| formula | space group | case | method | remark | result | measured |
|---|---|---|---|---|---|---|
| Ag2GaBTeSe3 | P1, triclinic | - | optB88-vdW | doubtful: it includes the strain energy of another functional's geometry | enthalpy of formation -0.2 eV/atom | - |
| WRu3Si4 | R3, rhombohedral | on the lattice of WRu3Ge4 | r2SCAN+D3(BJ) | - | density of states N(E) averaged over approximately E_F ± 0.2 eV 0.594 states/eV per atom | - |
| Sr2HfZrO6 | Cm | - | r2SCAN meta-GGA | - | relative permittivity ε_r (electronic contribution, averaged over directions) 3.697; directionally averaged long-wavelength refractive index 1.923 | - |
| Ge2BiInSe5 | Cm, monoclinic | - | TASK | - | reciprocal of the direction-averaged inverse hole effective mass 0.205 m0 | - |
| RuCuAl2 | Cm, monoclinic | - | DFT (PBEsol) | without LO-TO splitting | ω_max(Γ) 378 cm-1 | - |
| Fr2Mn2BrCl5 | Amm2, orthorhombic | +0.8% uniaxial strain along [100] | r2SCAN meta-GGA | not the ground state | volume per atom 31 A^3/atom | - |
| Ti2RuCu | Fm-3m | - | r2SCAN+rVV10 | - | density of states N(E) averaged over approximately E_F ± 0.2 eV 0.727 states/eV per atom; average Fermi velocity 3.286 10⁵ m/s; Drude plasma energy ħω_p averaged over directions 3.905 eV; ρ_0λ averaged over transport directions 11.15 10⁻¹⁶ Ω m² | - |
| Ca3S2Se | P-3m1, trigonal | -1.2% biaxial strain in the (10-10) plane | r2SCAN meta-GGA | without LO-TO splitting | ω_max(Γ) 316 cm-1 | - |
| In2AlGaP3As | Cm | +1% biaxial strain in the (010) plane, other dimensions held | SCAN | - | computed bandgap 1.2 eV | - |
| InGa5As3Sb3 | P3m1, trigonal | +1.6% biaxial strain in the (0001) plane | PET-MAD-S 1.6 (machine-learned potential) | - | lowest q = 0 optical phonon frequency ν_opt (minus sign if imaginary) 31.94 cm-1 | - |
| NbNi3 | Pm-3n, cubic | - | r2SCAN+rVV10 | - | enthalpy of formation -0.2 eV/atom | NbNi3 (Pmmn): formation enthalpy -130 kJ/mol (give or take 0.049, by calorimetry) |
| Hf2GaC | R-3m, rhombohedral | -1.5% uniaxial strain along [11-20] | SevenNet-l3i5 (machine-learned potential) | - | volume per atom 16 A^3/atom | - |